DFT results

- zirconium titanium nitride Zr$_{5}$TiN$_{6}$ (P6$_{3}$/mcm): r²SCAN calculated density 6.98 g cm⁻³, decomposition energy (negative if stable) 32 meV atom⁻¹, cohesive energy 7.07 eV atom⁻¹, electronic DOS g(E$_{F}$) 0.14 per eV per atom
- zirconium iridium silicide ZrIrSi (Pnma), (112) surface: r²SCAN γ$_{surf}$ 2.1 J/m^2
- rubidium vanadium nitride RbVN$_{2}$ (I-42d), (101) surface: r²SCAN+rVV10 γ$_{surf}$ 1.4 J/m^2
- YScAl intermetallic (Cmcm), (010) surface: r²SCAN γ$_{surf}$ 1.2 J/m^2
- Li$_{4}$Co$_{2}$Si$_{3}$O$_{10}$ (C2/c): r²SCAN+U magnetic moment per atom 0.0 μB per atom
- lithium rhenium bromide Li$_{2}$ReBr$_{6}$ (P-31m), (10-11) surface: r²SCAN+rVV10 γ$_{surf}$ 0.2 J/m^2
- ordered Hf$_{0.75}$Zr$_{0.25}$ (P-6m2): r²SCAN V/N 23 A^3/atom
- cesium tin oxide Cs$_{2}$Sn$_{2}$O$_{3}$ (I2$_{1}$3): r²SCAN calculated minimum vertical gap between the valence and conduction bands 1.81 eV
- Cs$_{3}$BaCu$_{4}$(SO$_{4}$)$_{8}$ (P1): r²SCAN+U shear modulus 22 GPa, tensile modulus 55 GPa
- gallium aluminum tungsten nitride Ga$_{7}$Al$_{24}$WN$_{32}$ (P1): r²SCAN (remark: the magnetic order is undecided) highest magnetic moment on any atom 0.97 μB, magnetic polarization J 0.05 T, energy by which FM order is favored over the best competing order 0.0 meV per magnetic atom
- lead bismuth sulfide Pb$_{4}$Bi$_{2}$S$_{7}$ (Cmcm): G0W0 with spin-orbit coupling calculated electronic band gap 0.5 eV
- molybdenum osmium boride Mo$_{2}$OsB$_{2}$ (Pnnm): r²SCAN formation enthalpy -0.4 eV atom⁻¹
- Sc2AlH2 (P-3m1), (0001) surface: r²SCAN γ$_{surf}$ 1.1 J/m^2
- SrAg intermetallic (P6$_{3}$/mmc), (0001) surface: r²SCAN+rVV10 work function φ 2.7 eV
- alpha-Na$_{2}$Si$_{2}$O$_{5}$: r²SCAN activation energy for hole hopping 0.42 eV
- ZrSnO4 (P2/c), (111) surface: r²SCAN (remark: about 0.4 eV less on a face of like energy) semilocal IP 7.67 eV, χ (semilocal DFT) 3.52 eV
- WRu$_{2}$ intermetallic (Cmcm): r²SCAN formation enthalpy 0.1 eV atom⁻¹
- aluminum ruthenium oxide Al$_{2}$RuO$_{6}$ (P4$_{2}$/mnm): r²SCAN calculated electronic band gap 0.0 eV
- ordered Cd$_{0.5}$Zn$_{0.5}$Te (I-42d): DD-r²SCANH with spin-orbit coupling calculated electronic band gap 1.8 eV
- wurtzstannite Cu$_{2}$CdGeS$_{4}$: DD-r²SCANH with spin-orbit coupling calculated electronic band gap 1.7 eV; vs observed: band gap 2.05 eV (orthorhombic wurtzite-like, quoted from earlier experiment)
- zinc molybdenum oxide ZnMoO$_{4}$ (P-1), cobalt replacing zinc: the study of a defect in HSE06 (with r²SCAN's lattice and size correction) HSE06 donor ionization energy 3.91 eV, defect acceptor ionization energy E$_{A}$ − E$_{V}$ calculated with HSE06 5.15 eV, HSE06 ionization energy of the deepest defect level, measured from the nearer band edge 1.38 eV
- CoSbS (P2$_{1}$3): r²SCANh calculated minimum vertical gap between the valence and conduction bands 1.60 eV, calculated density 7.16 g cm⁻³, decomposition energy (negative if stable) 168 meV atom⁻¹; vs observed: density 7.08 g/cm³ (ullmannite type, 298 K, high-pressure modification, X-ray density); CoSbS (Pbca): band gap 0.69 eV (polycrystal, Arrhenius slope of the intrinsic resistivity above 700 K)
- DyNi4P3 (P4/mmm), (102) surface: r²SCAN (remark: on (102), nearest to Ni) r2SCAN dissociative adsorption energy of CH$_{4}$ (adjacent fragments) 0.97 eV
- HfCoGa$_{5}$ intermetallic (P4/mmm): r²SCAN+rVV10 V/N 15 A^3/atom
- mercury beryllium selenide HgBeSe$_{2}$ (I-42d), neutral mercury vacancy: r²SCAN+rVV10 change in net magnetic moment per vacancy 0.00 μB
- Hf5N4 (R-3m), (10-110) surface: the study of a molecule's splitting in DFT (r²SCAN, on a path from the gas that only a learned potential relaxed) (remark: on (1 0 −1 10)) DFT-r2SCAN reaction barrier for H$_{2}$O dissociation starting from the free molecule and clean surface 0.00 eV
- bismuth magnesium manganese oxide Bi$_{2}$MgMnO$_{6}$ (P2$_{1}$/c): r²SCAN+U calculated density 8.44 g cm⁻³, decomposition energy (negative if stable) 18 meV atom⁻¹
- barium chromium rhodium fluoride Ba$_{8}$CrRh$_{7}$F$_{40}$ (P-1), (1-10) surface: r²SCAN (remark: may be polar) γ$_{surf}$ 0.6 J/m^2
- neodymium cobalt carbide Nd$_{2}$CoC (Immm): r²SCAN shear modulus 28 GPa, tensile modulus 72 GPa
- calcium zinc germanide Ca$_{2}$Zn$_{5}$Ge (Cmcm): r²SCAN+rVV10 elongation of the Wulff shape 1.01, flatness of the equilibrium crystal shape 1.056, proportion of the equilibrium particle surface occupied by the dominant facet type 39 %, weighted surface energy γ̄ (Wulff shape) 1.11 J/m^2, energy of formation of a 5 nm nanocrystal -0.200 eV atom⁻¹, sphericity of the Wulff shape 0.96
- Ta$_{4}$BS$_{5}$ (C2/m): r²SCAN+rVV10 calculated electronic band gap 0.0 eV
- FeB2 (Pmmn): r²SCAN formation enthalpy -0.1 eV atom⁻¹